## (100)-oriented AlBP2 surface in Pmn21, #31, 8.6 Å film
HISS results
ionisation energy: 6.08 eV

## Zr5NiSb3 in P63/mcm, #193
PBEsol+DMFT results
maximum PM-phase persistent d-shell moment: 0.084 μ_B
max. d-shell μ_inst: 1.065 μ_B

## WRh3 in I4/mmm, (100) surface, 7.6 Å film
r2SCAN results
average distance from each atom to its closest neighbor: 2.561 Å
film thickness t from the outermost nuclear positions: 5.764 Å
smallest interatomic separation: 2.526 Å

## K4Cu2SbBi in Amm2, #38, Sn dopant on a Sb site, 1 in 4
r2SCAN results
remark: doubtful
substitution energy E_sub: 1.56 eV

## La3Bi2Se in P-3m1
r²SCAN-L results
remark: doubtful: it includes the strain energy of another functional's geometry
formation enthalpy: -1.51 eV atom⁻¹

## CoNi5Cu4 in P4/mmm
PBEsol+DMFT results
maximum PM-phase persistent d-shell moment: 1.041 μ_B
max. d-shell μ_inst: 1.659 μ_B

## Sn2BiTaO6 in R3, Hf substituting for Ta, 1 in 4
r²SCAN+rVV10 results
unit-cell edge length a: 5.541 Å
lattice parameter c: 19.55 Å
average nearest-neighbor distance at the 6-coordinate dopant site: 2.090 Å
change in cell volume per atom: -1.915 %

## Sr2Cu2ZnO2S2 in I4/mmm, (100) surface, 6.0 Å film
PBEsol results
ionisation energy: 3.82 eV

## SrMn2C2 in I4/mmm, (100) surface, 5.3 Å film
PBEsol results
E_vac − E_F: 3.51 eV

## m-zirconia, Sb dopant on a Zr site, 1 in 16
PBEsol results
substitution energy E_sub: 7.43 eV

## Ti6MoCo5 in Cmmm, (010) surface, 18.8 Å film
r²SCAN+rVV10 results
surface energy: 2.39 J/m^2

## Nb5WC2N4 in P3m1
HSE06 results
density of states within about 0.4 eV of the Fermi energy: 0.238 states/eV per atom

## Sc3Rh in Pnma, (010) surface, 4.2 Å film
r2SCAN results
E_vac − E_F: 2.77 eV

## Hf3TiTe8 in R-3m, #166
PBEsol+DMFT results
maximum PM-phase persistent d-shell moment: 0.188 μ_B
max. d-shell μ_inst: 1.528 μ_B
quasi-particle mass in units of the bare band mass: 1.093

## (100)-oriented CdZn3S4 surface in Pmn21, #31, 9.6 Å film
Stillinger-Weber (force field) results
surface energy: 1.09 J/m^2

## Hf4Zr4Ir4Co3Ni in P-43m, #215
HSE06 results
remark: not the ground state
net magnetization: 0.38 μB/atom

## cubic scandium nitride
PBEsol results
density of states within about 0.4 eV of the Fermi energy: 0.042 states/eV per atom
VRH shear modulus G: 166.5 GPa
modulus of elasticity (Hill average): 396.8 GPa
C11: 429.9 GPa
C12: 106.3 GPa
C44: 169.8 GPa

## Ni2Cu7 in P-62m
HSE06 results
density of states within about 0.4 eV of the Fermi energy: 0.340 states/eV per atom

## (101)-oriented InGaTe2 surface in I4/mcm, #140, 7.8 Å film
PBEsol results
electron affinity: 4.02 eV

## (0001)-oriented Y4Ru2Ag surface in R-3m, #166, 7.7 Å film
r2SCAN results
E_vac − E_F: 2.62 eV

## RaCa2Sb2 in P-3m1, Te substituting for Sb, 1 in 12
r2SCAN results
computed largest spacing between adjacent energy levels near the Fermi level: 1.649 eV
computed gap between the highest occupied and lowest unoccupied levels: 0.000 eV

## TiSe2O6 in R3, #146, Sc dopant on a Ti site, 1 in 4
r²SCAN+rVV10 results
remark: doubtful: it includes the strain energy of another functional's geometry
substitution energy E_sub: 0.71 eV

## Ta3Pd in Pm-3n, Au substituting for Pd, 1 in 8
PBEsol results
substitution energy E_sub: 0.42 eV

## NbTi2Mo2S10 in Cm, #8
rVV10 results
atomic volume: 19.1 Å³/atom

## VCoNi2 in P4/mmm, #123
SevenNet-l3i5 (machine-learned potential) results
remark: doubtful: the cell and its end members may not have kept one structure
energy relative to the composition-weighted average of VCo3 and VNi3 in their Pm-3m forms: -1.380 meV per atom

## chalcopyrite magnesium germanium phosphide
HSE06 results
computed largest spacing between adjacent energy levels near the Fermi level: 2.122 eV
computed gap between the highest occupied and lowest unoccupied levels: 2.122 eV
experimental value: MgGeP2 (sphalerite, F-43m): band gap 2.0 eV

## Rb2ReBr6 in Fm-3m, #225
revTPSS results
remark: not the ground state
net magnetization: 0.33 μB/atom

## (100)-oriented NaMg2InSe4 surface in I-42m, #121, 15.6 Å film
BEEF-vdW results
ionisation energy: 5.69 eV

## CoC4N6 in Pnnm
HISS results
computed largest spacing between adjacent energy levels near the Fermi level: 5.101 eV
computed gap between the highest occupied and lowest unoccupied levels: 5.101 eV
largest on-site spin moment: 0.901 μ_B
experimental value: ordered moment 2.67 μB (for Co, neutron powder diffraction)

## (110)-oriented Mg2Y3Au2AgIn surface in Amm2, #38, 7.7 Å film
r2SCAN results
density of states within about 0.2 eV of the Fermi energy: 0.717 states/eV per atom

## Mo2Mn3Co in R-3m
PET-OMat-S (machine-learned potential) results
formation enthalpy: -0.08 eV atom⁻¹

## (10-10)-oriented Hf2GaN surface in P63/mmc, #194, 13.8 Å film
rev-vdW-DF2 results
remark: doubtful: it includes the strain energy of another functional's geometry
surface energy: 2.65 J/m^2